Simulation summary

compound, symmetry, system, measured, theory, remark, result
F6NbTi, #225, -, -, SevenNet-0 (machine-learned potential), without LO-TO splitting, maximum zone-center phonon frequency (no LO-TO splitting) 573 1/cm
Pb4CdS5, I4/mmm, -, -, MACE-MPA-0 (machine-learned potential), without LO-TO splitting, maximum zone-center phonon frequency (no LO-TO splitting) 293 1/cm
PbSeSnTe, #156, -, -, TASK, -, theoretical band gap 0.35 eV
Ti2Tl3, Fdd2, +3.6% shear strain between [001] and [010], -, r2SCAN, -, D(E) averaged from about 0.2 eV below to about 0.2 eV above EF 0.652 states/eV per atom; strain energy per atom 2.980 meV per atom; σ_shear 1.220 GPa
Li2CdIn, Fm-3m, -, -, SevenNet-0 (machine-learned potential), -, E_f -0.29 eV atom⁻¹
BiCa2S5Tl, #36, at 6 GPa, -, PBEsol, -, theoretical band gap 0.58 eV
AgAl2CuS3Te, #6, -, -, LDA, doubtful: the gap is so narrow that the bands may be inverted, harmonic average of the effective mass of holes over crystal directions 0.678 m0
Na3ScF6 (sodium hexafluoroscandate), #225, -, Na3ScF6 (P21/c): volume = 13.20 Å³/atom (diffraction), LDA, -, volume 13.6 Å^3/atom
Ta4Pt5Pd, P4/mmm, +1.5% uniaxial strain along [100], -, PBEsol, -, D(E) averaged from about 0.2 eV below to about 0.2 eV above EF 0.661 states/eV per atom; tension-positive uniaxial stress 4.649 GPa
B4Mn2Nb, #71, -, -, MS-B86bl, doubtful: it includes the strain energy of another functional's geometry, E_f -0.59 eV atom⁻¹
CuRu4Ta3, #47, -1% uniaxial deformation along [001], -, r2SCAN, -, theoretical band gap 0.00 eV
C5MoNbSi3, #160, -, -, r2SCAN, -, E_f 0.05 eV atom⁻¹
Cd7Se3Te4, #160, in the Cd7S3Te4 lattice, -, r2SCAN, -, theoretical lowest direct bandgap 0.650 eV
CoCuTi4, #123, -, -, MACE-MPA-0 (machine-learned potential), -, E_f -0.21 eV atom⁻¹
Bi2Te3, P-3m1, +2% biaxial strain in the (0001) plane, unstrained Bi2Te3 (R-3m): hole mass = 0.21 m_e (300 K), rev-vdW-DF2, -, "harmonic average of the effective mass of holes over crystal directions 0.191 m0; strain energy per atom 4.602 meV per atom; average in-plane normal stress (+ tensile, − compressive) 1.137 GPa"
Al5AsIn2N6, #160, -, -, PBEsol, -, reflectivity at 589 nm 15.84 %; index of refraction n for 589 nm light 2.138; imaginary refractive index (589 nm) 0.561; index of refraction n for 193 nm light 2.156; imaginary refractive index (193 nm) 1.623
AgCs2F6Rh, #225, -, -, HSE06, -, volume 17.9 Å^3/atom
FeGaPdRh, #216, -, -, LDA, -, volume 13.1 Å^3/atom
AsGa3In2P4, #8, -2% uniaxial deformation along [100], -, PBEsol, -, strain energy per atom 3.648 meV per atom; tension-positive uniaxial stress -2.515 GPa
CsHI2, #140, -, -, PBEsol, -, "stiffness matrix element C13 6.36 GPa; stiffness matrix element C33 11.19 GPa; stiffness matrix element C44 4.20 GPa; ν_VRH 0.294; speed of sound (longitudinal, polycrystalline) 1.936 km s⁻¹; polycrystalline transverse sound velocity 1.045 km s⁻¹"
Sr2FeWO6 (strontium iron tungstate), #225, without spin polarization, -, WC, doubtful: it includes the strain energy of another functional's geometry, E − EFM (reference started ferromagnetic) -119.1 meV per Fe atom
CdMg3Se4, I-42m, -, -, r2SCAN, -, compression modulus 51 GPa
CoTa, #221, -1% biaxial strain parallel to (001), -, r²SCAN+SOC, not the ground state, theoretical band gap 0.00 eV
La2RuGa10, I4/mmm, -, -, SOGGA, -, volume 18.8 Å^3/atom